First-principles data

According to PBE, LuCr6Ge6 [No. 191] has a volume of 14 Å³/atom.
According to SevenNet-0+D3(BJ) (machine-learned potential), YAlO3 (yttrium monoaluminate) [No. 167] (biaxial ε∥ = +2.25%, (0001) plane) has a volume of 11 Å³/atom. In the lab, unstrained YAlO3 (P63/mmc) shows a volume of 12.34 Å³/atom (diffraction).
According to SevenNet-l3i5 (machine-learned potential), fluorite-type cobalt disilicide (biaxial ε∥ = -1.5%, (111) plane) has a volume of 13 Å³/atom. In the lab, unstrained CoSi2 (Fm-3m) shows a volume of 12.87 Å³/atom (diffraction).
At the SevenNet-l3i5 (machine-learned potential) level, TiNb2N3 [No. 12] (biaxial ε∥ = +1%, (001) plane) shows a volume of 11 Å³/atom.
At the SCAN level, Ti3Nb2C2N3 [R3m] shows a volume of 10 Å³/atom.
At the PBE level, Ta3Mo2CrN6 [No. 12] shows a volume of 10 Å³/atom.
According to r2SCAN+rVV10, SnGeSi2O8 [C2] (+0.8% uniaxial strain along [100]) has a volume of 14 Å³/atom.
At the WC level, Se (elemental selenium) [No. 12] shows a volume of 23 Å³/atom. Experimentally, Se (P21/c) has a volume of 28.47 Å³/atom (173 K, diffraction).
According to PBE, NbW4 [No. 12] has a volume of 16 Å³/atom.
At the SevenNet-0 (machine-learned potential) level, ScCu2InO4 [No. 12] shows a volume of 14 Å³/atom.
According to PBEsol, ordered Hf0.5Ti0.5O2 [No. 30] has a volume of 11 Å³/atom.
According to MACE-MPA-0 (machine-learned potential), HfSi3O8 [No. 25] has a volume of 9 Å³/atom.
At the PBE level, LaTiAl2O6 [No. 121] (1.5 GPa) shows a volume of 10 Å³/atom.
According to PBEsol, B1 zinc monoselenide has a volume of 18 Å³/atom. In experiments on ZnSe (F-43m), the volume is 22.55 Å³/atom (diffraction).
According to PBE, L11 PtCu [R-3m] has a volume of 14 Å³/atom.
At the PBEsol level, TaW3 [No. 223] shows a volume of 16 Å³/atom.
At the PBEsol level, low-temperature monoclinic BaBiO3 [P21/c] shows a volume of 16 Å³/atom. In the lab, it shows a volume of 16.36 Å³/atom (diffraction).
At the PBEsol level, GaVC2 [No. 186] shows a volume of 12 Å³/atom.
According to SevenNet-0 (machine-learned potential), VWSi4 [No. 12] (+2% strain applied along the [010] axis) has a volume of 13 Å³/atom.
At the PET-OMat-S+D3(BJ) (machine-learned potential) level, SnS2 (stannic sulfide) [No. 227] shows a volume of 23 Å³/atom.
At the PBE+D3(BJ) level, BiSb3Se3Te3 [R3m] (-0.8% uniaxial strain along [100]) shows a volume of 29 Å³/atom.
At the RPBE level, anatase TiO2 [I41/amd] shows a volume of 12 Å³/atom. Experimentally, it has a volume of 11.17 Å³/atom (diffraction).
At the PET-OMat-S (machine-learned potential) level, Ti3C2 MXene [P63/mmc] (at 4 GPa) shows a volume of 12 Å³/atom.
At the GFN1-xTB (tight binding) level, ordered Al0.75Ga0.25As [No. 215] (biaxial ε∥ = -1.5%, (111) plane) shows a volume of 22 Å³/atom.
At the PBEsol level, NaLi6Sc [R-3m] shows a volume of 22 Å³/atom.
According to PET-MAD-S 1.6 (machine-learned potential), HfSiO4 (hafnium(IV) silicate) [No. 166] (biaxial ε∥ = +0.75%, (0001) plane) has a volume of 23 Å³/atom. Measurements on unstrained HfSiO4 (I41/amd) find a volume of 10.73 Å³/atom (diffraction).
According to PET-OMat-S (machine-learned potential), NiZnPb2 [No. 164] has a volume of 22 Å³/atom.
According to r2SCAN, Zr2N2O [No. 9] has a volume of 13 Å³/atom.
At the PBE level, NaNbO3 (sodium metaniobate) [No. 160] (biaxial ε∥ = +2.4%, (11-20) plane) shows a volume of 13 Å³/atom. When unstrained NaNbO3 (Pbcm) is measured, the volume is 11.92 Å³/atom (diffraction).
According to PET-OMat-S (machine-learned potential), Ga6NP5 [No. 21] (biaxial ε∥ = +1.2%, (001) plane) has a volume of 19 Å³/atom.
At the PBE level, ordered Ge0.5Si0.5O2 [No. 173] (biaxial ε∥ = -1%, (0001) plane) shows a volume of 17 Å³/atom.
At the MACE-MPA-0 (machine-learned potential) level, HfZrTi2N4 [No. 47] (biaxial ε∥ = +1.6%, (010) plane) shows a volume of 11 Å³/atom.